{"formula": "GaCu₄Ca", "sg": "No. 65", "xc": "r2SCAN", "volume [Å3/atom]": 15.3}
{"formula": "BiLa₄SbSe₂", "sg": "No. 10", "xc": "r²SCAN+rVV10", "volume [Å3/atom]": 31.8}
{"formula": "Cs₂SbBr₆Cl", "sg": "No. 225", "xc": "r²SCAN+rVV10", "volume [Å3/atom]": 36.0}
{"formula": "Ca₂BaSi₂", "sg": "No. 11", "xc": "r2SCAN", "volume [Å3/atom]": 30.1}
{"formula": "YHI₂", "sg": "No. 160", "xc": "r²SCAN+rVV10", "volume [Å3/atom]": 26.5}
{"formula": "PdBa₄", "sg": "No. 15", "xc": "r²SCAN+rVV10", "volume [Å3/atom]": 53.5}
{"formula": "C₇NBrF₄", "sg": "No. 33", "xc": "r²SCAN+rVV10", "volume [Å3/atom]": 13.5, "expt.": "volume 14.34 Å³/atom (180 K, diffraction)"}
{"formula": "Bi₂CaO₄", "sg": "No. 8", "xc": "r2SCAN", "volume [Å3/atom]": 17.2}